First-principles data

| Compound | Space group | System | Functional | Remark | Average volume per atom [Å³ per atom] | measured |
|---|---|---|---|---|---|---|
| C4H12Br4FeAs | F-43m | under 1 GPa | PET-OMat-S+D3(BJ) (machine-learned potential) | - | 13.5 | - |
| InK2SbI6 | R3 | - | PET-OMAD-S (machine-learned potential) | - | 44.1 | - |
| LaYMn2Al6 | Fm-3m | - | PBEsol | - | 18.9 | - |
| ordered W0.5Mo0.5 | Cmme | - | PET-OMAD-S (machine-learned potential) | - | 15.5 | - |
| Ni2Mo3Nb4 | P-3m1 | - | SevenNet-l3i5 (machine-learned potential) | - | 16.0 | - |
| SnTa2O6 | C2/m | under biaxial strain of -2.4% in the (001) plane | MACE-MPA-0 (machine-learned potential) | - | 14.6 | unstrained SnTa2O6 (Cc): volume 12.85 Å³/atom (diffraction) |
| Cu7Ag3 | C2/m | - | r2SCAN | - | 13.3 | - |
| Mg2Ge2BiSb3 | C2 | - | PBEsol | - | 31.8 | - |
| AuNi2Hf2 | P4/mbm | under biaxial strain of -1% in the (100) plane | SG4 | - | 15.4 | - |
| LaBr3 | P63/mmc | - | HSE06 | - | 29.1 | LaBr3 (P63/m): volume 30.98 Å³/atom (diffraction) |
| AlBN2 | P-4m2 | +1.5% biaxial strain in the (110) plane | PET-OMat-S (machine-learned potential) | - | 8.3 | - |
| Sr2PtCoSi2 | P-4m2 | - | MACE-MPA-0 (machine-learned potential) | doubtful: it relaxed to a cell whose proportions differ from the given one's by over 8% | 23.6 | - |
| Mo2O2ICl7 | P1 | under biaxial strain of -0.75% in the (100) plane | rev-vdW-DF2 | - | 23.8 | - |
| Rh5Pt | P-62m | - | PBEsol | - | 13.8 | - |
| WSSe | P-6m2 | under biaxial strain of -1% in the (0001) plane | r²SCAN+D3(BJ) | - | 18.9 | - |
| Al2In2STe3 | P3m1 | under biaxial strain of +2% in the (0001) plane | r²SCAN+D3(BJ) | - | 32.0 | - |